First-principles data

With r2SCANh, we obtain for monoclinic BiCsGeS4 (P2_1/c) (at the r2SCAN+rVV10 geometry) a computed VBM–CBM gap of 2.64 eV. As measured, BiCsGeS4 (monoclinic) has a band gap of 2.28 eV.
With G0W0 from HSE06, we obtain for Cs4Ge(P2Se6)2 (Pca21) (on the r2SCAN+rVV10 structure) a computed VBM–CBM gap of 2.93 eV. In the lab, Cs4Ge(P2Se6)2 (orthorhombic) shows a band gap of 2.0 eV.
Calculations on full-Heusler SnMnPd2 with PET-OMat (a learned potential that was trained on PBE), at its own relaxed structure and not DFT's yield a formation energy from the elements of -0.41 eV/atom.
Calculations on hexagonal Os2La (P6_3/mmc) with r2SCAN+rVV10 yield a crystal cohesive energy of 7.19 eV/atom.
Calculations on orthorhombic MnLiPO4 (Pnma) with PBE+U yield a spin moment of manganese of 4.26 Bohr magnetons. Experimentally, it has an ordered moment of 4.29 μB (for Mn).
Calculations on BN (F-43m) with RPBE yield a highest phonon frequency as q → 0 including the nonanalytic term of 1249 cm-1 and a LO phonon frequency at Γ of 1249 cm-1. When it is measured, the zone-centre LO phonon is 1305 cm⁻¹ (cubic, zero-pressure intercept of linear pressure fit, Raman spectroscopy).
With HSEsol, we obtain for tetragonal IrEuGe3 (I4mm) an atomic volume of 19.3 Å³/atom.
Calculations on rock-salt RbI with BEEF-vdW yield a formation energy from the elements of -1.58 eV/atom. In experiments on RbI (Fm-3m), the formation enthalpy is -328 kJ/mol (298 K).
With LAK, we obtain for wurtzite BeO (P6_3mc) a longitudinal sound speed cl of 12.2 km s⁻¹, a S-wave velocity VS of 7.55 km s⁻¹ and a Debye temperature of 1298 K. In the lab, it shows a longitudinal speed of sound of 12.4 km/s, a transverse speed of sound of 7059 m/s, or 7.059 km/s (ceramic, 99.5% pure, density 2.86 g/cm3, goniometric acoustic velocity) and a Debye temperature of 1173 K.
With AM05, we obtain for L12 AuCu3 (Pm-3m) an incompressibility of 169 GPa. Experimentally, AuCu3 (Pm-3m) has a bulk modulus of 152 GPa.
Calculations on orthorhombic Ru3Ba4O10 (Cmce) with GGA-PBEsol (remark: in its own antiferromagnetic order) yield a net magnetization of 0.00 μ_B/atom.
Calculations on monoclinic WZnO4 (P2/c) with B3LYP (remark: of the electrons alone, at long wavelengths) yield an optical index n of 2.11 and an optical anisotropy Δn of 0.160. When it is measured, the refractive index is 2.2.